Computed values

Q: What does r2SCAN meta-GGA give for rhombohedral Ca4PNCl2 (R-3m, rhombohedral)?
A: The high-frequency dielectric constant ε∞ (r2SCAN) is 4.97.

Q: What does r2SCAN meta-GGA give for pyrite-type osmium diselenide?
A: The cell volume per atom is 18 Å³/atom.
In the lab, it shows a volume of 17.52 Å³/atom (diffraction).

Q: What does r²SCAN+U give for cubic KNi2F6 (Fm-3m, cubic)?
A: The ΔHf is -2.3 eV per atom.

Task: estimate the r²SCAN+rVV10 result for monoclinic SbOF (antimony(III) oxide fluoride) (P21/m, monoclinic).
Answer: cell volume per atom 17 Å³/atom
In the lab, SbOF (Pnma) shows a volume of 16.62 Å³/atom (diffraction).

Q: What does r2SCAN meta-GGA give for TlTaB2O6 (Pmn21)?
A: The density ρ is 6.01 g/cm³, the energy above the lowest-energy combination of other phases is 1 meV per atom and the crystal binding energy relative to isolated atoms is 6.50 eV per atom.

Task: estimate the HSE06 hybrid DFT result for tetragonal CdV2O4 (I41/a, tetragonal).
Answer: maximum local magnetic moment 1.53 μB, μ0M 0.00 T and energy gain of the FM state over the most stable alternative spin configuration -8 meV per magnetic atom
In experiments on CdV2O4 (I41/amd), the ordered moment is 1.19 μB (powder, for V).

Q: What does r²SCAN+rVV10 give for monoclinic Na2CdSe2 (Cc, monoclinic)?
A: The cell volume per atom is 26 Å³/atom.

Task: estimate the r²SCAN+U result for orthorhombic RbFe4Pa3O12 (Amm2, orthorhombic).
Answer: computed lowest direct bandgap 1.77 eV